DFT results

rhombohedral Ga5In2PSb6 [R3m, rhombohedral]
functional: N12
volume: 29.0 Å³ per atom

PdSe2 [C2/c]
functional: optPBE-vdW
volume: 21.4 Å³ per atom
expt.: PdSe2 (Pbca): volume 21.20 Å³/atom (diffraction)

monoclinic Al2InAs2Sb [Cm, monoclinic]
functional: AM05
volume: 27.0 Å³ per atom

cubic Sc-Ru-Pt compound Sc2RuPt [Fm-3m, cubic]
functional: OFR2
volume: 16.6 Å³ per atom

hexagonal vanadium disulfide [P-6m2, hexagonal]
functional: r2SCAN+D3(BJ)
volume: 17.9 Å³ per atom

monoclinic C2H6Zn [P2_1/c, monoclinic], at a pressure of 4 GPa
functional: PET-OMat-S+D3(BJ) (machine-learned potential)
volume: 7.7 Å³ per atom

tetragonal Ti-Ta compound TiTa7 [P4/mmm, tetragonal]
functional: SevenNet-l3i5 (machine-learned potential)
volume: 18.1 Å³ per atom

orthorhombic lead zinc oxide (PbZn2O3) [Immm, orthorhombic]
functional: r2SCAN
volume: 12.6 Å³ per atom